First-principles data

crystal  space group  case  functional  remark  result  measured
Al₂SrSi₂  P3̄m1, no. 164  -  PBEsol  -  calculated density 2.964 g cm⁻³; mean nearest-neighbour (NN) spacing 2.644 Å; lattice parameter along the a axis 4.178 Å; cell length c 7.331 Å; mean Sr-site bond distance (CN = 6) 3.138 Å  a = 4.19, c = 7.429 Å (trigonal CaAl2Si2-type, powder XRD)
PbCsBr₃  Amm2, no. 38  -  r2SCAN  doubtful: it includes the strain energy of another functional's geometry  energy relative to the Pnma phase 7.73 meV/atom  -
ZrNbTaHfO₈  Cmm2, no. 35  -  TPSS  -  calculated electronic band gap 0.0 eV  -
SnZrSr₂O₆  P4/m, no. 83  +1% equibiaxial strain in (001)  MACE-MPA-0+D3(BJ) (machine-learned potential)  -  V/N 14 Å^3/atom  -
CoIr  R3̄m, no. 166  +2.4% uniaxial strain parallel to [0001]  r2SCAN  -  calculated electronic band gap 0.0 eV  -
PbHgTe2  P-4m2  -  LDA  -  calculated electronic band gap 0.0 eV  -
TaBiCa₂O₆  I4/m, no. 87  at a pressure of 8 GPa  HSE06@PBE  -  calculated electronic band gap 3.4 eV  -
AlGa₂PAs₂  I4̄m2, no. 119  +1% equibiaxial strain in (001)  GFN1-xTB (tight binding)  -  V/N 23 Å^3/atom  -
CuNi  Cmmm, no. 65  at a pressure of 6 GPa  PBE  -  lattice parameter along the a axis 2.594 Å; unit cell dimension b 4.111 Å; cell length c 4.127 Å; calculated density 9.225 g cm⁻³; mean nearest-neighbour (NN) spacing 2.431 Å; minimum first-shell distance around Ni 2.431 Å  -
SnSi₃  R3m, no. 160  +3% strain along [0001], no Poisson relaxation  RPBE  -  minimum optical phonon frequency ω_min at the Γ point (imaginary modes negative) 87.04 cm-1  -
Al2InGaSe6  P-3m1  -  r2SCAN  -  calculated electronic band gap 0.0 eV  -
Ga4Sb3Bi  Pmm2  -  MACE-MPA-0 (machine-learned potential)  -  VRH shear modulus G 22.75 GPa; modulus of elasticity (Hill average) 58.91 GPa  -
Sn₆As₃I₂Cl  C2/m, no. 12  at a pressure of 1.5 GPa  PBEsol  -  average DOS within approximately ±0.4 eV of the Fermi level 0.160 states/eV per atom  -
Ag₂BrI  C2/m, no. 12  -  SevenNet-l3i5 (machine-learned potential)  -  V/N 27 Å^3/atom  -
LiNa₃I₄  P4̄3m, no. 215  -  PW91  -  formation energy from the elements -1.4 eV/atom  -
Hf₂SnSrO₆  P4/mmm, no. 123  -  MACE-MPA-0 (machine-learned potential)  -  VRH shear modulus G 74.97 GPa; modulus of elasticity (Hill average) 195.6 GPa; c11 324.3 GPa; c12 89.64 GPa; c13 87.65 GPa; c33 325.4 GPa  -
MoSSe  -  sheet  r2SCAN  doubtful  IP 6.2 eV  -
Fe₄Rh  R3̄m, no. 166  -  PBEsol  doubtful  magnetization M 2.1 μB/atom  Fe0.8Rh0.2 (alloy): saturation moment per atom 2.42 μB
zinc-blende GaN  -  +3% uniaxial strain parallel to [111]  r2SCAN+D3(BJ)  -  calculated electronic band gap 1.9 eV  unstrained GaN (cubic, F-43m): band gap 3.3 eV
MoHf₄N₅  R3̄m, no. 166  -  SCAN  -  average DOS within approximately ±0.2 eV of the Fermi level 0.381 states/eV per atom  -
Sn₄CdSeTe₄  I4mm, no. 107  -  HSE06  -  calculated electronic band gap 0.0 eV  -
orthorhombic perovskite PbBaO₃  -  C2/m starting geometry  PBE  doubtful: it includes the strain energy of another functional's geometry  energy relative to the Pm3̄m phase -33.57 meV/atom  -
HgMgAs₂O₇  C2, no. 5  -  PBEsol  -  calculated minimum direct band gap 1.705 eV  -
NbTaLi₈K₂O₁₀  P1, no. 1  -  r2SCAN  -  orientationally averaged effective hole mass (harmonic average) 2.241 m_0  -